formula, space group, theory, volume [Å³/atom], experiment
Na2Zn(CO3)2, "R-3m, #166", DFT (r2SCAN), 10.6, -
Ca2BiCl, R-3m, r²SCAN+rVV10, 30.2, -
Cs2LiScI6, Fm-3m, r²SCAN+rVV10, 39.5, -
NiHg, Pm-3m, DFT (r2SCAN), 15.1, NiHg (P4/mmm): volume 13.99 Å³/atom (diffraction)